Simulation summary

As measured, MgO (Fm-3m) has an ionisation energy of 6.7 eV (MIES). Within DFT-LDA, the (110) surface of periclase (MgO) (thickness t = 19.3 Å) is found to have an ionization potential (IP) of 4.92 eV.
The (112̄0) surface of Zn₄CdS₃Te₂ (space group No. 160) (thickness t = 4.1 Å) was studied in GGA-PBE, where its ionization potential (IP) equals 5.77 eV.
The (110) surface of β-Y₂Si₂O₇ (space group No. 12) (thickness t = 16.1 Å) was studied in GGA-PBEsol, where its ionization potential (IP) equals 6.37 eV.
Within GGA-PBE, the (112̄0) surface of GaIn₄P₃Sb₂ (space group No. 160) (thickness t = 6.4 Å) is found to have an ionization potential (IP) of 4.82 eV.
The (110) surface of NiPtK₄H₄ (space group No. 123) (thickness t = 8.5 Å) was studied in HSEsol, where its ionization potential (IP) equals 2.95 eV.
The (111) surface of antifluorite K₂Se (space group No. 225) (thickness t = 12.9 Å) was studied in DFT-LDA, where its ionization potential (IP) equals 3.61 eV.
Within HSE06@PBE, the (010) surface of Ge₂SiN₄ (space group No. 11) (thickness t = 6.0 Å) is found to have an ionization potential (IP) of 7.06 eV.
The (010) surface of SnSiO4 (space group Cmmm) (9.7 Å film) was studied in HSE06@PBE, where its ionization potential (IP) equals 8.30 eV.
The (112̄0) surface of InBPSb (space group No. 156) (thickness t = 3.9 Å) was studied in HSE06@PBE, where its ionization potential (IP) equals 5.47 eV.
Within r2SCAN+D4, a sheet of InBi₂SbTe₆ (space group No. 8) (layer number N = 1) (remark: doubtful) is found to have an ionization potential (IP) of 5.26 eV.
Within GGA-PBE, the (110) surface of Lu2Si2O7 (space group C2/m) (16.0 Å film) is found to have an ionization potential (IP) of 6.54 eV.
As measured, InP (phase not stated) has an ionisation energy of 5.69 eV (photothreshold). The (112̄0) surface of WZ InP (thickness t = 4.2 Å) was studied in GGA-PBE, where its ionization potential (IP) equals 5.58 eV.
Within RPBE, the (0001) surface of beta-Si3N4 (space group P63/m) (7.3 Å film) is found to have an ionization potential (IP) of 5.64 eV.
Within GGA-PBEsol, a (001) film of KI (approximately 11 Å thick, with Na on the outermost K sites) is found to have an ionization potential (IP) of 6.13 eV.
Within rSCAN, the (110) surface of Na₂BrF (space group No. 123) (thickness t = 8.4 Å) is found to have an ionization potential (IP) of 6.94 eV.
The (100) surface of PbSnBa₂O₆ (space group No. 87) (thickness t = 11.8 Å) was studied in rVV10, where its ionization potential (IP) equals 6.05 eV.
Within r2SCAN+SOC, the (100) surface of Al₂YN₃ (space group No. 11) (thickness t = 11.1 Å) is found to have an ionization potential (IP) of 2.80 eV.
Within RPBE+D3, a sheet of ordered InSe₀.₇₅S₀.₂₅ (space group No. 31) (layer number N = 1) (remark: doubtful) is found to have an ionization potential (IP) of 5.86 eV.
The (11-20) surface of Ca2NBr (space group R-3m) (3.7 Å film) was studied in PBE+D4, where its ionization potential (IP) equals 2.91 eV.
In experiments on TiO2 (P42/mnm), the ionisation energy is 8.2 eV ((110) face). The (101) surface of rutile TiO₂ (thickness t = 7.5 Å) was studied in HSE, where its ionization potential (IP) equals 7.49 eV.
A sheet of GeSSe (space group No. 156) (2 layers thick) was studied in HSE06+D3(BJ) (remark: doubtful: the step to a band edge, which was taken from another method's bands, may not hold here), where its ionization potential (IP) equals 5.93 eV.
The (112̄0) surface of Ge₃C (space group No. 187) (thickness t = 7.3 Å) was studied in r²SCAN, where its ionization potential (IP) equals 4.58 eV.
The (111) surface of Cs₂SeBr₆ (space group No. 225) (thickness t = 6.2 Å) was studied in HSE06@PBE, where its ionization potential (IP) equals 6.79 eV.
Within GGA-PBE, the (010) surface of AlGa₃P₃As (space group No. 8) (thickness t = 3.9 Å) is found to have an ionization potential (IP) of 5.61 eV.